Computed values

Calculations on Ag5Zn3 (Amm2, no. 38) with PET-OMat-S (machine-learned potential) yield a shear modulus (Hill average) of 19.89 GPa, a Young's modulus (Hill average) of 55.40 GPa, a Poisson's ratio (Hill average) of 0.393, a longitudinal speed of sound in a polycrystal of 3.505 km/s, a transverse speed of sound in a polycrystal of 1.474 km/s and an elastic Debye temperature of 194.2 K.

Calculations on NaH (Fm-3m) with PBEsol+D3(BJ) yield a bulk modulus of 28 GPa. Experimentally, NaH (Fm-3m) has a bulk modulus of 19.4 GPa (powder, high-pressure X-ray diffraction).

Calculations on Cu3In2 (P-3m1, no. 164) with PET-OMAD-S (machine-learned potential) yield a volume of 16 Å³ per atom.

Calculations on Ba2Bi2S7 (Imma) with GAM yield a volume of 30 Å³ per atom.

Calculations on B4N3P (Amm2, no. 38) with GFN1-xTB (tight binding) yield a hole mass (harmonic mean over directions) of 0.467 m_e, a shear modulus (Hill average) of 231.9 GPa, a Young's modulus (Hill average) of 548.2 GPa, a Poisson's ratio (Hill average) of 0.182 and a Vickers hardness (empirical estimate) of 35.01 GPa.

With PBEsol, we obtain for Hg3Zn3SSe5 (P3m1, no. 156) (biaxially strained by +3.6% in the (0001) plane, cell otherwise fixed) an energy relative to the unstrained cell of 21.91 meV/atom and a mean in-plane stress, positive in tension of 3.878 GPa.

Calculations on Bi3CuSiSe7 (P63, no. 173) with PET-MAD-S 1.6+D3(BJ) (machine-learned potential) yield an elastic constant C44 of 19.80 GPa, a Poisson's ratio (Hill average) of 0.239, a longitudinal speed of sound in a polycrystal of 2.755 km/s, a transverse speed of sound in a polycrystal of 1.613 km/s and an elastic Debye temperature of 181.6 K.

Calculations on Ga2AlAs2Sb (P3m1, no. 156) with GAM yield a volume of 27 Å³ per atom.

With PBEsol, we obtain for WFeCo6 (P4/mmm) (remark: not the ground state; doubtful) a net magnetic moment of 0.0 μB per atom.

With PBEsol, we obtain for FeGaO3 (P63/mmc) (remark: doubtful: two programs disagree under PBEsol) a calculated band gap of 0.1 eV. Experiment gives FeGaO3 (Pna21) a band gap of 2.7 eV (approximate value, photocatalyst sample).

With PBEsol, we obtain for LiAg2Cl3 (Cmmm, no. 65) (remark: doubtful: it relaxed to a cell whose proportions differ from the given one's by over 8%) a shear modulus (Hill average) of 10.73 GPa, a Young's modulus (Hill average) of 30.03 GPa, a highest zone-centre vibration of the computed cell of 218.8 cm⁻¹, a median energy of the optical transitions of 7.492 eV, an energy relative to the I4/mmm order of -0.849 meV/atom and a Poisson's ratio (Hill average) of 0.399.

With LDA, we obtain for Cs2MoF5 (P4/mmm, no. 123) a calculated band gap of 1.3 eV.

With PBEsol, we obtain for Cs2Au2HfSe4 (C222) a mean electron effective mass of 0.23 electron masses.

Calculations on Pt5Zn3 (Cmmm) with LDA (remark: doubtful: it includes the strain energy of another functional's geometry) yield a formation energy of -0.4 eV per atom.

Calculations on Li2BeSnSe4 (I-4, no. 82) (external pressure of 1.5 GPa) with rev-vdW-DF2 yield a calculated band gap of 1.8 eV.

With HSE06, we obtain for CaRuPtSi2 (I-4m2, no. 119) a calculated band gap of 0.0 eV.

Calculations on HfFe2Al (Fm-3m, no. 225) (+2% [110] uniaxial strain) with PBEsol+DMFT yield a largest lasting moment of a d shell in the paramagnet of 0.477 μB, a largest instantaneous moment of a d shell of 1.727 μB and a mass enhancement of the quasiparticles of 1.583.

With r2SCAN, we obtain for Sr2Mg2ZnIn3Si4 (Cm, no. 8) a formation energy of -0.2 eV per atom.

Calculations on a sheet of ordered Hf0.8Zr0.2Se2 with LDA yield an electron affinity of 5.3 eV.

Calculations on W2Cu5Pt7Au2 (I-42m) with optB88-vdW yield a density of states within about 0.4 eV of the Fermi level of 0.660 states/eV per atom.

Calculations on SbF3 (Ama2, no. 40) with HSEsol (remark: doubtful: the result may owe much to the strain of another method's geometry) yield a reflectance at 589 nm of 6.998 %, a refractive index at 589 nm of 1.719, a refractive index at 193 nm of 2.391 and an extinction coefficient at 193 nm of 1.415. Experiment gives SbF3 (Ama2) a refractive index of 1.574 (at 589 nm, least principal value).

With mBEEF, we obtain for Y2Pt4ZnGa3 (P-4m2, no. 115) (-2.4% [110] uniaxial strain) a calculated band gap of 0.0 eV.

Calculations on Ni5AgP (P4/mmm) with PBEsol yield a reflectance at 589 nm of 59.88 %, a refractive index at 589 nm of 2.361, an extinction coefficient at 589 nm of 3.499, a refractive index at 193 nm of 1.560 and an extinction coefficient at 193 nm of 1.744.

Calculations on ordered ReS0.5Se0.5Te (R3m, no. 160) with r2SCAN+rVV10 yield a net magnetic moment of 0.3 μB per atom.